A (010) slab of nickel trialuminide (space group #12) (8.3 Å thin film) was studied in DFT (LDA), where its surface energy equals 1.3 J m⁻². Within DFT-PBEsol, B_C in zinc-blende tin monocarbide (space group #216) (x_B = 6.25%) is found to have a theoretical electronic gap between occupied and empty levels of 0.000 eV. Within SevenNet-l3i5 (machine-learned potential), V_Cl⁰ in Na₃ClI₂ (space group #164) (pure-element reservoirs, 24-atom supercell) is found to have a defect formation energy of 2.8 eV. A (112̄0) slab of hexagonal titanium diboride (9.1 Å thin film) was studied in DFT-PBEsol, where its E_vac − EF equals 4.6 eV. As measured, TiB2 (P6/mmm) has a work function of 4.1 eV (298 K). Within DFT-PBE, a (001) slab of C49 titanium disilicide (8.9 Å thin film) is found to have a density of electronic states g(E) within roughly 0.2 eV on either side of the Fermi level of 0.342 states/eV per atom. Within DFT-PBE, a (100) slab of rutile titanium(IV) oxide (6.9 Å thin film) is found to have an E_vac − E_VBM of 7.8 eV. As measured, TiO2 (P42/mnm) has an ionisation energy of 7.67 eV (single crystal, (110) face, UPS work function plus XPS valence-band edge). Within rev-vdW-DF2, Sb_Te (next to 2 Y) in barium yttrium indium telluride (Ba₂YInTe₅) (space group #4) (1 out of 20) is found to have a theoretical electronic gap between occupied and empty levels of 0.073 eV. A (101̄0) slab of w-boron nitride (space group #186) (6.6 Å thin film) was studied in HSE06@PBE, where its E_vac − E_VBM equals 6.5 eV. Within DFT-PBE, zircon-type BNbO₄ (remark: doubtful: it includes the strain energy of another functional's geometry) is found to have a ΔEf of -2.6 eV per atom. A neutral S vacancy in MoSSe (space group P-6m2) (24-atom cell) was studied in PBE+D3(BJ), where its mean outward displacement of first-shell atoms from the defect site equals -0.020 Å and its maximum host-atom displacement equals 0.045 Å. Within DFT-PBE, V_S⁰ in lanthanum oxysulphide (space group #12) (+1.2% biaxial (101̄0) strain, 30-atom supercell, elemental reference states) (remark: doubtful: it includes the strain energy of another functional's geometry) is found to have a defect formation energy of 4.7 eV. Within MS2, Te_As in Al₂SbAs (space group #115) (1 out of 8) is found to have a theoretical max. energy gap near EF of 1.150 eV and a theoretical electronic gap between occupied and empty levels of 0.000 eV. Within DFT-PBEsol, the (001) surface of B20 AlPt (space group P213) (7.3 Å film) is found to have a density of electronic states g(E) within roughly 0.2 eV on either side of the Fermi level of 0.351 states/eV per atom. Within DFT-PBEsol, a neutral As vacancy (site 1 of 4) in In5PAs4 (space group Cm) (30-atom cell, from the pure elements) (remark: doubtful) is found to have a defect formation energy of 2.4 eV. Ge₂STe (space group #8) was studied in DFT-PBE, where its average volume per atom equals 25 Å³ per atom. Within rigid-ion Morse (force field), alpha-PbO2-type GeO2 (space group Pbcn) is found to have an average volume per atom of 9 Å³ per atom. Experiment gives GeO2 (P42/mnm) a volume of 9.23 Å³/atom (diffraction).